Computed values

Compound & Space group & Case & Theory & Remark & Result & measured \\
\hline
Be3 Ca1 O4 & Ama2 & - & HSE06 & - & calculated smallest direct gap 5.91 eV & - \\
(100)-oriented Al2 As4 K1 S10 Tl1 surface & P1 & - & r2SCAN & - & γ_surf 0.34 J m-2 & - \\
(0001)-oriented Hf2 N2 Te1 surface & P-3m1 & - & r2SCAN & - & work function Φ 5.02 eV & - \\
Fe3 Mn3 N7 Os1 & R3 & non-spin-polarized & r2SCAN & - & formation energy -0.02 eV per atom & - \\
B1 Ga1 Ni3 Tb1 & P6/mmm & - & revTPSS & 4f moments left out & magnetic moment 0.00 Bohr magnetons per atom & - \\
Bi1 O6 Sc3 & Ia-3 & - & r2SCAN & - & average volume per atom 13.1 A^3/atom & - \\
Bi8 Ge3 O18 & P1 & - & r2SCAN & - & shear modulus 40 GPa; Young modulus 97 GPa & - \\
Sn7Nb12O44 & P-1 & - & r2SCAN & - & ρ_calc 5.71 g/cc; signed distance to the hull of all other phases (positive above) 25 meV per atom; crystal binding energy relative to isolated atoms 6.10 eV per atom & - \\
Mo3 O14 Sb2 & P-1 & - & HSE06 & - & calculated smallest direct gap 2.70 eV & - \\
Ni3 Sb4 Zr3 & I-43d & - & r²SCAN+rVV10 & - & shear modulus 72 GPa; Young modulus 184 GPa & - \\
Cd1 Ge1 In2 P4 & I-4 & - & r²SCAN+rVV10 & - & bulk modulus B 73 GPa & - \\
As4 Cd1 Zn1 & P21/c & - & the study of doping limits (r²SCAN, against HSE06's band edges) & - & Fermi-level limit for hole doping, measured upward from the top of the valence band -0.53 eV & - \\
Bi3 Ga5 O12 & P1 & - & r2SCAN & - & average volume per atom 13.1 A^3/atom & - \\
orthorhombic TiNiSi & Pnma & - & r2SCAN & - & ρ_calc 5.76 g/cc; signed distance to the hull of all other phases (positive above) -82 meV per atom; crystal binding energy relative to isolated atoms 5.52 eV per atom; DOS(E_F) 0.12 per eV per atom & - \\
Bi2MgO6 & P-31m & - & HSE06 & - & calculated energy band gap 1.87 eV & Bi2MgO6 (P42/mnm): optical gap = 1.61 eV (diffuse reflectance) \\
Ga1 Mg2 O6 Sb1 & R3 & - & HSE06 & - & average volume per atom 10.5 A^3/atom & - \\
(101)-oriented C11b MoGe2 surface & - & - & r2SCAN & - & work function Φ 4.94 eV & - \\
Ba1 Cr1 O4 & I41/a & - & HSE06 & - & calculated smallest direct gap 4.13 eV & Ba1 Cr1 O4 (Pnma): band gap = 2.63 eV (powder, UV-visible diffuse reflectance) \\
Cu1 O8 V3 & P-1 & - & r²SCAN+rVV10 & - & average volume per atom 12.1 A^3/atom & - \\
Cs1 Cu1 S2 Te1 U1 & Cmcm & - & r²SCAN+rVV10 & - & ρ_calc 5.66 g/cc; signed distance to the hull of all other phases (positive above) 33 meV per atom; crystal binding energy relative to isolated atoms 4.56 eV per atom & - \\
(100)-oriented chalcopyrite-type ZnSiP2 surface & - & - & r2SCAN & - & γ_surf 1.13 J m-2 & - \\
Al4 Bi1 Sb3 & I-42m & - & r²SCAN+rVV10 & - & calculated energy band gap 1.21 eV & - \\
(010)-oriented Cu1 Li1 S3 Sn1 surface & Cc & slab: large & the study of adsorption in HSE06+D4 (starting from r²SCAN's structures) & - & adsorption energy ΔE_H calculated with HSE06+D4 0.52 eV & - \\
Ru3 Sn2 Sr1 Zr1 & P4/nmm & - & r²SCAN+rVV10, with faces that a learned potential relaxed and DFT didn't & - & formation energy of a 5 nm nanoparticle from MLIP-relaxed slabs (no DFT relaxation) -0.297 eV per atom & - \\
Os3 Se6 Te2 & R-3 & - & r2SCAN & - & average volume per atom 21.9 A^3/atom & - \\
F18 Nb8 Pb9 S16 & P-3 & - & r2SCAN & the magnetic order is undecided & magnetic moment 0.13 Bohr magnetons per atom & - \\
Rb2 S8 Sn2 Zn3 & Cccm & - & HSE06 & - & calculated energy band gap 2.95 eV & - \\
Sr2Si3O8 & P21/c & - & r2SCAN & - & magnetic moment 0.00 Bohr magnetons per atom & - \\
Co2 Ga2 Ge1 Sn1 & R3m & - & PBEsol & - & shear modulus 41 GPa; Young modulus 110 GPa & - \\
wurtzstannite Cu2MnGeSe4 & - & - & HSE06 & - & average volume per atom 22.8 A^3/atom & - \\
Sc1 Te3 & P21/m & - & r²SCAN+D4 & - & calculated energy band gap 0.00 eV & - \\
(001)-oriented S5 Se2 Y5 surface & C2/m & - & RPBE & - & nitrogen adsorption energy calculated with the RPBE functional -0.14 eV & - \\